CoRhNi4Al8 [P2/m, no. 10] by MACE-MPA-0 (machine-learned potential) → atomic volume 13 Å³ per atom
La3Sn4Ge2 [C2/m] by LDA → atomic volume 26 Å³ per atom
MgSc2O [R-3m, no. 166] by PBEsol → heat of formation -1.6 eV/atom
Mg4CdHgS6 [P1, no. 1], on the lattice of Mg4CdHgSe6 by PBEsol → calculated VBM–CBM gap 1.6 eV
Ba2HfGeO6 [P4/mmm, no. 123] by r2SCAN → me* 0.32 m_0
Nb2MoO8 [Cmm2, no. 35], +2% biaxial strain in the (001) plane by HSE06 → calculated VBM–CBM gap 2.5 eV
Sn2Ge2SeTe3 [Cmmm] by r2SCAN → atomic volume 28 Å³ per atom
Li3NpS4 [Pmmm] by mTASK → density of electronic states g(E) within roughly 0.4 eV on either side of the Fermi level 0.510 states/eV per atom, spin polarisation in the vicinity of the Fermi level 70.94 %, maximum site-projected spin moment 3.002 μ_B
Na2TlNbO4 [I-42m] by mBJ → hole effective mass mh* harmonically averaged over directions 2.140 m_0
Rb4HfS4 [I-42m, no. 121] by PET-OMat-S (machine-learned potential) → atomic volume 47 Å³ per atom
Al4NP2As [Pm, no. 6] by PBEsol (remark: doubtful: the result may have an error that comes from the set-up or the analysis) → Al-site bond distance averaged over the first neighbor shell 2.228 Å
carbon dioxide [Cmce, no. 64] by rev-vdW-DF2 → atomic volume 14 Å³ per atom; vs measured: CO2 (Pa-3): volume 14.82 Å³/atom (150 K, diffraction)
Co4CuNiAl2 [Cmmm, no. 65] by PET-OMat-S (machine-learned potential) → atomic volume 11 Å³ per atom
Be4ZnTe5 [I-4m2, no. 119] by r2SCAN → D_calc 5.153 g/cm³, average nearest-neighbor distance 2.477 Å, unit-cell parameter a 4.063 Å, lattice parameter c 28.86 Å, avg. NN distance at the Zn site (4 neighbors) 2.607 Å
Nb2MoVS8 [Pmm2, no. 25] by r2SCAN+D3(BJ) → heat of formation -1.2 eV/atom
ZnTe [R3m] by Stillinger-Weber (force field) → atomic volume 28 Å³ per atom; vs measured: ZnTe (F-43m): volume 28.22 Å³/atom (diffraction)
gallium orthotantalate [P1, no. 1] by r2SCAN → calculated lowest direct bandgap 3.519 eV
KYSiSe2S2 [P2_1, no. 4] by MACE-MPA-0 (machine-learned potential) → atomic volume 27 Å³ per atom
HfIrNiSi2 [Cccm] by PBEsol → density of electronic states g(E) within roughly 0.2 eV on either side of the Fermi level 0.407 states/eV per atom
GdScCu4 [Pmma, no. 51] by PBEsol → D_calc 7.801 g/cm³, average nearest-neighbor distance 2.538 Å
ScTi3P2 [I4mm] by r2SCAN → elastic stiffness constant C33 292.2 GPa, elastic stiffness constant C44 94.31 GPa, νH 0.246, longitudinal acoustic velocity (polycrystalline average) 7.495 km s⁻¹, aggregate shear-wave velocity VS 4.351 km s⁻¹, elastic-constant Debye temperature TD 575.1 K
BaAu2Si [R3m, no. 160] by r2SCAN → D_calc 9.222 g/cm³, average nearest-neighbor distance 2.842 Å, unit-cell parameter a 4.465 Å, lattice parameter c 17.50 Å, avg. NN distance at the Au site (6 neighbors) 2.741 Å
RuCo4 [I4/m, no. 87] by PBEsol → maximum site-projected spin moment 0.910 μ_B
NaGeBiTe3 [P3m1, no. 156] by PBEsol → elastic-constant Debye temperature TD 193.0 K